CuSrSb [P63/mmc, no. 194], As_Sb center, 1 out of 8 by r2SCAN -> unit cell dimension a 4.481 angstrom, lattice constant c 8.868 angstrom, average nearest-neighbor distance at the 3-coordinate dopant site 2.475 angstrom, atomic volume change ΔΩ/Ω0 -1.740 %
GeSi2 [C2/m], Ga substituting for Ge, 25% Ga by PBE -> unit cell dimension a 13.12 angstrom, b lattice parameter 3.912 angstrom, lattice constant c 5.604 angstrom, average nearest-neighbor distance at the 4-coordinate dopant site 2.457 angstrom, atomic volume change ΔΩ/Ω0 0.526 %
AlGaP2 [R3m, no. 160], neutral Ga_Al center, 28-atom simulation cell, with respect to the elemental phases by PBEsol (remark: doubtful: it includes the strain energy of another functional's geometry) -> formation energy 0.35 eV
In2NP [P3m1], neutral N interstitial, 36-atom cell, from the pure elements by PBEsol -> formation energy 1.95 eV
LaCe2O3 [P-3m1, no. 164], neutral v_Ce center, 24-atom simulation cell, with respect to the elemental phases by MACE-MPA-0 (machine-learned potential) -> formation energy 2.29 eV
Pt2GeSi [Pmma, no. 51], (100) surface, t_film = 9.8 Å by optB88-vdW (remark: doubtful) -> vacuum work function 5.04 eV
CuPt-ordered Ga2AsSb [R3m, no. 160], (11-20) surface, t_film = 8.5 Å by PET-OMAD-S (machine-learned potential) -> surface formation energy 0.52 J/m2
Cd5ZnO6 [P31m, no. 157] by LAK -> calculated band gap Eg 0.38 eV; vs lab value: Cd5ZnO6 (alloy, Fm-3m): optical gap 2.88 eV (film, optical absorption)
SnSb2Te4 [R-3m, no. 166], two-dimensional (2D) nanosheet, 1 layer thick by HSE06 -> calculated smallest direct gap 1.012 eV
1T-titanium diselenide, two-dimensional (2D) nanosheet, 1 layer thick by MACE-MPA-0 (machine-learned potential) (remark: doubtful: it includes the strain energy of another functional's geometry) -> E_f -1.10 eV per atom
BiSbSeTe2 [R3m, no. 160], two-dimensional (2D) nanosheet, 2L by r2SCAN+D3(BJ) (remark: doubtful) -> electron affinity (EA) 5.02 eV
PdBi [P63/mmc, no. 194], Sb_Bi center, with 12.5% antimony by vdW-DF-cx -> electronic DOS in a window of about ±0.4 eV centered on the Fermi energy 0.474 states/eV per atom
HfGeSi4N8 [Pm, no. 6] by PBEsol -> ω_max(Γ) of the simulation cell 1065 1/cm
beta-MgAgSb, neutral Ag_Sb center, supercell of 24 atoms by PBE -> mean outward relaxation of the nearest neighbours around the defect -0.062 angstrom, largest atomic shift in the host crystal 0.140 angstrom
Al6P5As [Pmm2], neutral P vacancy (site 2 of 3), 24-atom cell by HSE06 -> calculated largest Eg near the Fermi energy 1.030 eV, calculated HOMO-LUMO energy gap ΔEHL 0.000 eV
K2ClI [R-3m] by PET-MAD-S 1.6 (machine-learned potential) -> atomic volume 37.1 Å³ per atom
Al2InAs2Sb [Imm2, no. 44], Pb_Al center (next to 4 As), 1 out of 10 by mBJ (remark: doubtful: the moment doesn't fit the electron count, so bands are partly filled on this k-mesh) -> cell spin magnetic moment 0.750 μ_B, max. atomic spin moment ms 0.075 μ_B
boron nitride [P-6m2, no. 187], two-dimensional (2D) nanosheet, 4L by non-SCC DFTB+LJ (tight binding) (remark: doubtful: it includes the strain energy of another functional's geometry) -> cleavage energy Ecl 0.62 J/m2
Al7CoTi4 [Pmmm, no. 47], Zn_Al center (site 2 of 5), with 14.3% zinc by PBE (remark: not the ground state) -> electronic DOS in a window of about ±0.4 eV centered on the Fermi energy 0.673 states/eV per atom, spin polarisation in the vicinity of the Fermi level -9.79 %, cell spin magnetic moment 1.316 μ_B, max. atomic spin moment ms 0.997 μ_B
CrAgSeTe [R3m, no. 160], (11-20) surface, t_film = 4.3 Å by PET-OMat-S (machine-learned potential) -> surface formation energy 0.23 J/m2
TiHfPbMgO6 [R3m, no. 160] by HSE06 -> calculated band gap Eg 4.14 eV
TiNiSi4 [R-3m], Al substituting for Si (7-fold site), 1 in 16 by PBEsol -> substitution energy E_sub 0.36 eV
tantalum carbide [I4/mmm, no. 139], neutral v_C center, (001)-oriented, in-plane biaxial strain of -1.6%, supercell size 32 atoms by rSCAN -> electronic DOS in a window of about ±0.4 eV centered on the Fermi energy 0.301 states/eV per atom
NiTiGeSi [Pmn21, no. 31], (100) surface, t_film = 7.6 Å by LDA -> electronic DOS in a window of about ±0.2 eV centered on the Fermi energy 0.500 states/eV per atom
Ag3Na2Cl5 [C2/m, no. 12], (010) surface, t_film = 7.9 Å by r2SCAN -> VBM depth below vacuum 5.51 eV
HfO2 [P42/nmc], (100) surface, 12.4 Å film by PBEsol -> calculated smallest direct gap 3.624 eV; vs lab value: bulk HfO2 (monoclinic, P21/c): smallest direct gap 5.61 eV (powder, 300 K, diffuse reflectance)
Ba2HfZrO6 [P4/mmm], neutral Zr vacancy, 40-atom cell by PBEsol -> calculated HOMO-LUMO energy gap ΔEHL 0.000 eV
CaF2 [Fm-3m], neutral F vacancy, 24-atom cell, F-rich by PBE -> formation energy 6.57 eV
NbW3S5Se3 [Cm], sheet, 1 layer by PBE (remark: doubtful: it includes the strain energy of another functional's geometry) -> E_f -0.80 eV per atom
ZnMgO2 [R-3m, no. 166], neutral F_i center, 28-atom simulation cell, with respect to the elemental phases by vdW-DF-cx (remark: doubtful: it includes the strain energy of another functional's geometry) -> formation energy 2.77 eV
Cd2BaCTe [P3m1, no. 156], I_Te center, 1 out of 6 by PBE+D3 (remark: doubtful: the moment doesn't fit the electron count, so bands are partly filled on this k-mesh) -> cell spin magnetic moment 0.555 μ_B, max. atomic spin moment ms 0.065 μ_B
karrooite (MgTi2O5) [Cmcm], (001) surface, 10.0 Å film by PBE -> electron affinity (EA) 3.92 eV